Calculated properties

DFT (PBE) predicts that Va_O⁰ in Sr2LaRuO6 in R-3 (supercell of 30 atoms) (remark: not the ground state) has a computed energy separation between the highest filled and lowest empty states of 0.000 eV.
HSE06@PBE gives a (010) slab of NaLiAl2O4 in C2/m (5.7 Å thick film) an ionization potential of 6.87 eV.
DFT (PBEsol) predicts that W3Re in Immm has a mean atomic volume of 15.4 A^3/atom.
MACE-MPA-0 (machine-learned potential) gives RuCoAl2 in P4/mmm a softest optical mode frequency at q = 0 (negative if unstable) of 165.1 cm-1.
DFT (PBE) predicts that a sheet of Ga6Te2SSe3 (remark: doubtful: the cell and its end members may not have kept one structure) has a mixing energy relative to isostructural Ga2TeSe and Ga2SSe sheets of -8.887 meV/atom.
DFT (PBEsol) predicts that zinc-blende GaN in F-43m has a unit-cell edge length a of 4.496 Å. As measured, it has a = 4.52 Å (β).
HSE06@PBE gives Ga3AlO6 in Cm a computed widest DOS gap near the Fermi level E_F of 4.501 eV and a computed energy separation between the highest filled and lowest empty states of 4.501 eV. Measurements on Al0.5Ga1.5O3 (alloy, monoclinic beta, C2/m) find a band gap of 5.15 eV (film, XPS energy loss onset).
DFT-LDA predicts that the (110) surface of alpha-cristobalite SiO2 in P41212 (10.5 Å film) has a surface energy σ of 3.09 J/m2. Experiment gives SiO2 (amorphous) a mean surface energy of 0.259 J/m² (296 K, heat of solution).
DFT (PBEsol) gives As substituting for Si (site 2 of 7) in Sn5Si7 in Cm (7.14% As) a density of electronic states g(E) within roughly 0.4 eV on either side of the Fermi level of 0.168 states/eV per atom.
PBE+D3(BJ) predicts that RbK3Se2Br6Cl6 in R3m has a mean atomic volume of 29.4 A^3/atom.
rVV10 gives a neutral C interstitial in SrRh2 in Fd-3m (24-atom cell, Sr-rich) (remark: doubtful: it includes the strain energy of another functional's geometry) a defect formation energy of 0.39 eV.
DFT (PBEsol) predicts that Pt substituting for Cu in SrCaCu2Sb2 in P-3m1 (1 in 8) (remark: doubtful: it includes the strain energy of another functional's geometry) has a substitution energy E_sub of -0.75 eV.
DFT (PBEsol) predicts that a free-standing 2D crystal of Bi4Sb2S9 has an ionization potential of 5.95 eV.
DFT (PBE) gives KLaTi2O6 in I-42m (remark: doubtful) a softest optical mode frequency at q = 0 (negative if unstable) of -109.6 cm-1.
DFT (PBEsol) predicts that As_N (site 2 of 4) in Hf3Nb5N8 in Pmm2 (sublattice concentration 1/16) has a unit-cell edge length a of 3.057 Å, a b-axis length of 11.10 Å, a c of 5.302 Å, a ⟨d⟩ from the doped site to its 6 NNs of 2.406 Å and a change in average atomic volume of 4.214 %.
r2SCAN meta-GGA predicts that a (11-20) slab of LiGaTe2 in R3m (15.4 Å thick film) has a CBM depth below vacuum of 4.63 eV.
PBEsol0 predicts that Ta_Zr in Cs2ZrI6 in Fm-3m (sublattice concentration 1/4) (remark: doubtful) has a computed energy separation between the highest filled and lowest empty states of 1.960 eV.
DFT (PBEsol) gives the (11-20) surface of CoAgCu2 in P-6m2 (3.9 Å film) a density of electronic states g(E) within roughly 0.2 eV on either side of the Fermi level of 0.611 states/eV per atom, an electron spin polarization in an energy window around E_F of -54.00 % and a highest spin magnetic moment among all atomic sites of 1.847 μ_B.
DFT (PBE) gives the (11-20) surface of Al3PAs2 in P3m1 (8.0 Å film) a mean nearest-neighbour (NN) spacing of 2.406 Å, a film thickness measured between the outermost atomic centers of 6.605 Å and a shortest interatomic distance d_min of 2.338 Å.
PBE+D3(BJ) gives a (001) slab of ferruccite (NaBF4) (6.9 Å thick film) a computed smallest valence-to-conduction band gap at the same k-point of 8.112 eV.
DFT (PBEsol) predicts that HfZrSe4 in R-3m has an E_f of -1.06 eV atom⁻¹.
SevenNet-0 (machine-learned potential) gives a free-standing 2D crystal of NbW3Te6S2 an E_f of -0.43 eV atom⁻¹.
r2SCAN meta-GGA gives In_As⁰ in In4AsP3 in P-43m (32-atom supercell, elemental reference states) a defect formation energy of 2.92 eV.
DFT (PBEsol) predicts that Va_Zn⁰ (site 1 of 3) in CdZn3S2Se2 in P3m1 (supercell of 32 atoms) (remark: doubtful) has a total spin moment m_s of the cell of 0.276 μ_B and a highest spin magnetic moment among all atomic sites of 0.065 μ_B.
DFT (PBEsol) predicts that the (111) surface of L12 Pt3Fe in Pm-3m (4.5 Å film) (remark: not the ground state) has a density of electronic states g(E) within roughly 0.2 eV on either side of the Fermi level of 1.183 states/eV per atom, an electron spin polarization in an energy window around E_F of -25.62 % and a highest spin magnetic moment among all atomic sites of 3.229 μ_B.
DFT (PBEsol) predicts that Ti4In2CN in P-3m1 has a unit-cell edge length a of 3.094 Å and a c of 13.88 Å.
DFT (PBEsol) predicts that La3In4I in I4/mcm has a crystal density of 7.301 g/cm³, a mean nearest-neighbour (NN) spacing of 3.040 Å, a unit-cell edge length a of 8.682 Å, a c of 12.11 Å and a mean nearest-neighbour (NN) distance of iodine for a coordination number of 6 of 3.192 Å.
WC gives a (010) slab of AgGaAsBr in Cc (4.2 Å thick film) a computed VBM–CBM gap of 2.23 eV.
DFT (PBE) predicts that a (001) slab of Cu2NiSn in Cmcm (4.3 Å thick film) has a mean nearest-neighbour (NN) spacing of 2.534 Å, a film thickness measured between the outermost atomic centers of 2.757 Å and a shortest interatomic distance d_min of 2.503 Å.
DFT (PBEsol) predicts that In5AlP6 in Pmm2 has a Hill shear modulus of 34.32 GPa, a modulus of elasticity (Hill average) of 88.44 GPa, a Poisson's ratio (Hill) of 0.289, a hardness (Vickers, empirical estimate) of 5.182 GPa, a polycrystalline P-wave velocity of 5.096 km/s and a polycrystalline transverse sound velocity of 2.777 km/s.
r2SCAN meta-GGA predicts that a free-standing 2D crystal of CrOCl in Pmmn (N = 2 layers) has a CBM depth below vacuum of 4.93 eV.
PBEsol+D3(BJ) predicts that a free-standing 2D crystal of MgCdCl2Br2 in Cm (N = 3 layers) (remark: doubtful) has a CBM depth below vacuum of 3.95 eV.